* tetragonal Ti2Cu2Si2AsP in P4mm: GGA-PBEsol ΔEf -0.61 eV atom⁻¹
* tetragonal AgMg2GaO4 in I-42m, shear strain of +2.25% between the [001] and [100] directions: GGA-PBEsol energy difference ΔE with respect to the unstrained lattice 0.995 meV atom⁻¹, shearing stress 1.124 GPa
* rhombohedral AlRhH6 in R-3m: PET-OMat-S (machine-learned potential) cell volume per atom 6.9 Å³/atom
* trigonal Sn2SiS3Se3 in P3m1: rVV10 (remark: without LO-TO splitting) highest phonon wavenumber at q = 0 (without LO–TO splitting) 426 cm^-1
* orthorhombic CaMoO4 in Cmcm: BEEF-vdW (remark: doubtful: it includes the strain energy of another functional's geometry) ΔEf -2.58 eV atom⁻¹; vs experiment: CaMoO4 (I41/a): formation enthalpy = -2.6719 eV/atom (298 K)
* AgBO2 in C2/c: MGGAC average electron effective mass 0.69 m_0
* hexagonal Mg2ZnAl in P63/mmc: optB88-vdW mean density of states in a window of roughly ±0.2 eV centred on EF 0.375 states/eV per atom
* monoclinic NbOI2 in C2: DD-r²SCANH calculated energy band gap 1.98 eV; vs experiment: NbOI2 (C2): optical gap = 1.74 eV (nanostructure, 100 nm, optical absorption)